Simulation summary

We ran rSCAN on the ZnTe(110) surface (10.9 Å film) and found that its valence band maximum below the vacuum level is 5.5 eV. Experimentally, it has an ionisation energy of 5.76 eV ((110) face).
We ran AM05 on InGa3O6 [Cm] and found that its theoretical largest energy gap near the Fermi level is 1.658 eV and its theoretical occupied-unoccupied gap is 1.658 eV. Experimentally, In0.5Ga1.5O3 (alloy, monoclinic beta-Ga2O3 type (dominant), C2/m) has a band gap of 4.55 eV (film).
When a neutral S vacancy (next to 1 Mo and 2 Ta) in Ta2WMoS8 [Pmm2] (24-atom cell) is calculated with r2SCAN+D3(BJ), the mean outward NN displacement Δr around the defect is -0.085 Å and the maximum change in position of a host atom is 0.105 Å.
We ran PBEsol on Hf3CN2 [Immm] (remark: doubtful: it includes the strain energy of another functional's geometry) and found that its formation enthalpy is -1.7 eV atom⁻¹.
We ran HSE06@PBE on the NaCs2Br3(11-20) surface [P-3m1] (4.7 Å film) and found that its valence band maximum below the vacuum level is 6.5 eV.
When O-site N (site 2 of 4) in ordered Hf0.5Zr0.5O2 [P2_1] (6.25% N) is calculated with LDA, the net spin magnetic moment per cell is 1 μ_B and the highest spin moment of any atom is 0.553 μ_B.
When Cl-site Br in Cu3TeS3Cl [R3m] (1 in 4) is calculated with r²SCAN, the lattice parameter along the a axis is 7.354 Å, the lattice constant c is 10.32 Å, the ⟨d_NN⟩ (dopant site, 3-fold coordination) is 2.566 Å and the relative change in mean atomic volume is 0.757 %.
When AlIn4B3Sb4As4 [Imm2] is calculated with PBEsol (remark: doubtful: it includes the strain energy of another functional's geometry), the formation enthalpy is 0.2 eV atom⁻¹.